TaNb2Si4Ge2 (P1) was studied in HSE06, where its volume equals 14.9 Å³ per atom.
Within r²SCAN, ilmenite zinc metastannate is found to have a volume of 11.5 Å³ per atom.
Within r²SCAN, Ta3WMo2 (Cmmm) is found to have a volume of 16.7 Å³ per atom.
Within r²SCAN, Al2PAs (Pmn21) is found to have a volume of 21.6 Å³ per atom.
Within r2SCAN+D3(BJ)-ATM, KInGe2O6 (C2/c) is found to have a volume of 13.3 Å³ per atom.
In experiments on Zr2N2S (P-3m1), the volume is 14.43 Å³/atom (diffraction). Within HISS, alpha-Zr2N2S is found to have a volume of 14.3 Å³ per atom.
Ba2NiCu (R3m) was studied in r2SCAN+rVV10, where its volume equals 33.3 Å³ per atom.
K2SCl4Br2 (I4/m) was studied in r²SCAN, where its volume equals 27.4 Å³ per atom.
Measurements on CuI (F-43m) find a volume of 27.74 Å³/atom (diffraction). Within r²SCAN, γ-CuI (F-43m) is found to have a volume of 27.3 Å³ per atom.
Within Stillinger-Weber (force field), CdZn2Se3 (Cc) is found to have a volume of 24.3 Å³ per atom.
Within HSE06, Ca2ZnO3 (Immm) is found to have a volume of 12.4 Å³ per atom.
Within PBEsol, HfNi2Te3 (C2/m) is found to have a volume of 22.2 Å³ per atom.
Fe2CoPd3 (P4/mmm) was studied in r²SCAN, where its volume equals 13.6 Å³ per atom.
Within PBEsol, ZrTaC2 (C2/m) is found to have a volume of 11.7 Å³ per atom.
Within r2SCAN+D3(BJ)-ATM, TiTaNb2N4 (P4mm) is found to have a volume of 10.4 Å³ per atom.
Within SCAN, Hf3In (P63/mmc) is found to have a volume of 21.0 Å³ per atom.
BaCuAs (P-6m2) was studied in PET-MAD-S 1.6 (machine-learned potential), where its volume equals 25.2 Å³ per atom.
Within r2SCAN+D3(BJ), InBiS (C2/m) is found to have a volume of 30.1 Å³ per atom.
HfZr2TiO8 (C222) was studied in r²SCAN, where its volume equals 13.5 Å³ per atom.
InAl2GaP3As (Pm) was studied in PBEsol, where its volume equals 22.1 Å³ per atom.
Ga3Al2As5 (I-4m2) was studied in HSE06, where its volume equals 22.9 Å³ per atom.
Within r²SCAN, Mg3SeTe2 (Cc) is found to have a volume of 31.1 Å³ per atom.
When TiPt8 (I4/mmm) is measured, the volume is 14.96 Å³/atom (diffraction). Within SevenNet-0 (machine-learned potential), TiPt8 (I4/mmm) is found to have a volume of 15.5 Å³ per atom.
Within PET-MAD-S 1.6 (machine-learned potential), CdSn4Se5 (I4/m) is found to have a volume of 26.6 Å³ per atom.